Simulation summary

According to PBEsol, a neutral vacant Zr site (4-fold site) in Zr2HfSiO8 in I-4, no. 82 (supercell of 24 atoms) has a computed widest gap near the Fermi level of 3.663 eV and a computed gap between filled and empty levels of 0.069 eV.

At the PET-OMAD-S (machine-learned potential) level, Ta3CN2 in Amm2 shows a formation energy of -0.98 eV/atom.

At the PBEsol level, Cd4TeSe3 in P63mc shows a formation energy of -0.50 eV/atom.

At the PBEsol level, the neutral N self-interstitial in Ti2ZrN3 in P-3m1, no. 164 (24-atom supercell, elemental reference states) shows a formation energy of 4.27 eV.

At the LDA level, the neutral Al self-interstitial in hcp Al in P63/mmc, no. 194 (48-atom supercell, elemental reference states) (remark: doubtful: it includes the strain energy of another functional's geometry) shows a formation energy of 2.02 eV.

According to optB86b-vdW, a (111) film of TiH2 (about 8 Å thick, with Cl for the outermost H) has a work function of 3.98 eV.

At the LDA level, the (11-20) face of YKF4 in R-3m, no. 166 (slab thickness = 10.1 Å) shows an ionization potential of 7.95 eV.

According to PBE+D3(BJ), Sb substituting for Se (site 2 of 4) in HfMoSe4 in P-3m1 (12.5% Sb) has a lattice constant a of 3.409 Å, a lattice constant c of 26.18 Å, a mean distance from the doped site to its 3 nearest neighbours of 3.068 Å and a change in volume per atom of 0.472 %.

At the SevenNet-l3i5 (machine-learned potential) level, a neutral Sb antisite on the Te site (site 4 of 5) in AlSb2BiTe5 in P3m1, no. 156 (36-atom supercell, elemental reference states) (remark: doubtful: it includes the strain energy of another functional's geometry) shows a formation energy of 0.38 eV.

Experimentally, bulk PdNa2C2 (P-3m1) has a smallest direct gap of 2.09 eV (powder, diffuse reflectance). According to HSE06@PBE, the (11-20) face of PdNa2C2 in P-3m1, no. 164 (slab thickness = 6.7 Å) has a computed smallest direct gap of 1.583 eV.

At the r2SCAN level, the (100) face of IrSbTe in Pca21, no. 29 (slab thickness = 16.0 Å) shows an electron affinity of 4.57 eV.

According to PBEsol, the (11-20) face of Al2AsBi in P3m1, no. 156 (slab thickness = 4.2 Å) has an electron affinity of 3.69 eV.

At the SevenNet-0 (machine-learned potential) level, a substitutional F impurity at the C site in HfC in I4/mmm, no. 139 (+1% biaxial strain in the (001) plane, 1/16 doping) shows a substitution energy of -2.78 eV.

According to GW (G0W0@PBE), BiSbS3 in Cm has a computed band gap of 1.35 eV.

According to PBE, a (101) surface slab of Fe2LaP2 (around 7 Å in thickness, indices relative to the ordered structure's axes, outermost P exchanged for Bi) has a work function of 4.27 eV.

According to PBE, the (11-20) surface of Li2NbBiO6 in R-3 (5.2 Å film) has an electron affinity of 5.39 eV.